{"formula": "Cs5Cl3Br2", "sg": "Cmmm", "case": "-1% uniaxial strain along [010]", "xc": "vdW-DF-cx", "calculated lowest direct bandgap [eV]": 5.142}
{"formula": "In4PAsSb2", "sg": "Cm", "case": "+3% biaxial strain in the (001) plane", "xc": "revTPSS", "remark": "doubtful", "density of states N(E) averaged over approximately EF ± 0.2 eV [states/eV per atom]": 0.033}
{"formula": "GeBi2S4", "case": "sheet", "xc": "HSE06", "calculated bandgap [eV]": 0.41}
{"formula": "CuPbAlAs2", "sg": "Pmmm", "xc": "PET-OMat-S (machine-learned potential)", "enthalpy of formation [eV per atom]": 0.18}
{"formula": "Mn2NH", "sg": "R-3m", "case": "on the lattice of Mn2NF", "xc": "HSEsol", "calculated bandgap [eV]": 0.00}
{"formula": "SnCdSe2", "sg": "R3m", "case": "on the lattice of PbCdSe2", "xc": "HSE06@PBE", "calculated lowest direct bandgap [eV]": 1.748}
{"formula": "Ca4HfN4", "sg": "P-1", "xc": "r2SCAN", "direction-averaged hole mass mh (harmonic mean) [m0]": 2.077}
{"formula": "Hf2TiGeO8", "sg": "P2", "case": "-0.75% uniaxial strain along [001]", "xc": "PBEsol", "remark": "doubtful", "direction-averaged hole mass mh (harmonic mean) [m0]": 2.282}
{"formula": "CrB", "sg": "Cmcm", "case": "+1.6% biaxial strain in the (001) plane", "measured": "unstrained CrB (Cmcm): volume 8.55 Å³/atom (diffraction)", "xc": "PBEsol", "volume [Å³ per atom]": 8.3}
{"formula": "NaLiAs2F12", "sg": "R-3m", "xc": "HSE06@PBE", "calculated bandgap [eV]": 7.26}
{"formula": "YGaO3", "sg": "R32", "xc": "PBEsol", "modulus of rigidity (Hill average) [GPa]": 64.27, "E_Hill [GPa]": 171.6, "elastic stiffness c11 [GPa]": 290.5, "elastic stiffness c12 [GPa]": 149.1, "elastic stiffness c13 [GPa]": 122.6}
{"formula": "ScLuO3", "sg": "P3m1", "case": "-1% uniaxial strain along [1-100]", "xc": "PBEsol", "calculated bandgap [eV]": 3.68}
{"formula": "IrCo2Ni", "sg": "P3m1", "xc": "MACE-MPA-0 (machine-learned potential)", "volume [Å³ per atom]": 12.1}
{"formula": "Pb2Hg3S5", "sg": "I-4m2", "xc": "PBEsol", "unit-cell parameter a [angstrom]": 4.273, "length of lattice vector c [angstrom]": 31.50, "theoretical density [g/cm³]": 6.794, "mean nearest-neighbour (NN) spacing [angstrom]": 2.633, "smallest first-neighbour distance of mercury [angstrom]": 2.558, "maximum first-shell bond length around mercury [angstrom]": 2.559}
{"formula": "In3GaTe4", "sg": "I422", "case": "+3% biaxial strain in the (001) plane", "xc": "MACE-MPA-0 (machine-learned potential)", "volume [Å³ per atom]": 33.9}
{"formula": "Cd5ZnS6", "sg": "R3", "case": "-3% biaxial strain in the (0001) plane", "xc": "PBE+D3(BJ)", "effective mass of electrons [m0]": 0.14}
{"formula": "Au4In7Sn", "sg": "P-43m", "xc": "LDA", "density of states N(E) averaged over approximately EF ± 0.4 eV [states/eV per atom]": 0.306}
{"formula": "GeSi5", "sg": "P3m1", "case": "+0.75% biaxial strain in the (0001) plane", "xc": "PBEsol", "total energy per atom referenced to zero strain [meV per atom]": 1.458, "average in-plane stress (tensile positive) [GPa]": 1.545}
{"formula": "MoAlB MAB phase", "case": "at 10 GPa", "xc": "PBEsol", "density of states N(E) averaged over approximately EF ± 0.2 eV [states/eV per atom]": 0.228}
{"formula": "LiTaO3", "sg": "P4/mbm", "measured": "LiTaO3 (R3c): volume 10.56 Å³/atom (diffraction)", "xc": "r2SCAN", "volume [Å³ per atom]": 11.4}
{"formula": "ScNbCl8", "sg": "P2", "xc": "LDA", "remark": "doubtful", "direction-averaged hole mass mh (harmonic mean) [m0]": 2.045}
{"formula": "PdNi6AgIn4", "sg": "Pmm2", "case": "+0.75% biaxial strain in the (001) plane", "xc": "PBEsol", "density of states N(E) averaged over approximately EF ± 0.4 eV [states/eV per atom]": 0.769}
{"formula": "SbAl2PAs2", "sg": "Imm2", "xc": "PET-MAD-S 1.6 (machine-learned potential)", "enthalpy of formation [eV per atom]": -0.17}
{"formula": "Cd2SSe", "sg": "P3m1", "case": "+1.5% uniaxial strain along [0001], other dimensions held", "xc": "Stillinger-Weber (force field)", "remark": "without LO-TO splitting", "highest Γ-point phonon frequency [cm-1]": 359}
{"formula": "YScIn2N4", "sg": "P2/m", "xc": "PBE", "volume [Å³ per atom]": 13.2}
{"formula": "H2TaNbO6", "sg": "R-3", "xc": "PBEsol", "direction-averaged hole mass mh (harmonic mean) [m0]": 0.740}
{"formula": "ZrCuSi2", "sg": "P4/nmm", "case": "-3% biaxial strain in the (001) plane", "xc": "PBE", "calculated bandgap [eV]": 0.00}
{"formula": "BiNbSe4", "sg": "Cmmm", "xc": "revPBE", "DOS at the Fermi level [states/eV per atom]": 0.243}
{"formula": "In3Te2S", "sg": "P-3m1", "case": "+1.5% biaxial strain in the (0001) plane", "xc": "WC", "density of states N(E) averaged over approximately EF ± 0.2 eV [states/eV per atom]": 0.452}
{"formula": "Ba3ZrTi2O9", "sg": "P-3m1", "xc": "rigid-ion Morse (force field)", "modulus of rigidity (Hill average) [GPa]": 89.27, "E_Hill [GPa]": 227.2, "elastic stiffness c11 [GPa]": 298.3, "elastic stiffness c12 [GPa]": 108.0, "elastic stiffness c13 [GPa]": 91.90, "elastic stiffness c33 [GPa]": 316.8}
{"formula": "B2NP", "sg": "R3m", "xc": "SevenNet-0 (machine-learned potential)", "remark": "without LO-TO splitting", "highest Γ-point phonon frequency [cm-1]": 936}
{"formula": "Ta3Nb2N5", "sg": "Amm2", "case": "-1% biaxial strain in the (001) plane", "xc": "PBEsol", "volume [Å³ per atom]": 10.5}